| Formula | Space group | System | Theory | Energy of formation [eV/atom] | measured |
|---|---|---|---|---|---|
| orthorhombic CuFe₂S₃ | - | - | r²SCANh | -0.64 | - |
| cubic copper(I) nitride | - | - | HSEsol | 0.17 | formation enthalpy 17.8 kcal/mol (298 K) |
| orthorhombic ZnSiN2 | Pna21 | - | PBEsol | -0.90 | - |
| NaInSe₂ | R3̄m | - | revPBE | -0.76 | - |
| n = 2 Ruddlesden–Popper Sr₃Ti₂O₇ | - | - | HSE06+D3 | -3.34 | - |
| BaTi4O9 | Pmmn | - | r²SCAN+rVV10 | -3.42 | - |
| nickel(II) tungstate | P2/c | - | HSE06 | -1.96 | formation enthalpy -1130 kJ/mol, or -1.95 eV/atom (298 K, Kubaschewski's thermochemical tables) |
| B1 rubidium fluoride | - | - | r²SCAN0 | -2.90 | formation enthalpy -133.23 kcal/mol (298 K) |
| FeSi-type PdGa | - | at the r2SCAN geometry | RPA | -0.72 | formation enthalpy -0.742 eV per atom (give or take 0.024, by high-temperature direct synthesis calorimetry) |
| EuPd₂Si₂ | I4/mmm | - | vdW-DF2 | -0.63 | - |
| beryllium carbide | Fm3̄m | - | revTPSS | -0.26 | formation enthalpy -28 kcal/mol (cubic) |
| Ti₂GeC MAX phase | P6₃/mmc | - | LDA | -0.92 | - |